MnCo3PbGa3 in R3, #146 was studied in PBEsol, where its cell volume per atom equals 13.9 Å³ per atom. NbWS2Se2 in P-6m2, #187 (biaxially strained by +2% in the (0001) plane) was studied in LDA (VWN), where its computed band gap equals 0.00 eV. BST 50/50 (BaSrTi2O6) in Pmm2, #25 was studied in vdW-DF-cx, where its computed band gap equals 1.81 eV. When Ba0.5Sr0.5TiO3 (alloy, Pm-3m) is measured, the optical gap is 3.96 eV (film). α-cristobalite silicon(IV) oxide in P41212, #92 was studied in PBEsol, where its cell volume per atom equals 12.7 Å³ per atom. In the lab, it shows a volume of 14.27 Å³/atom (diffraction).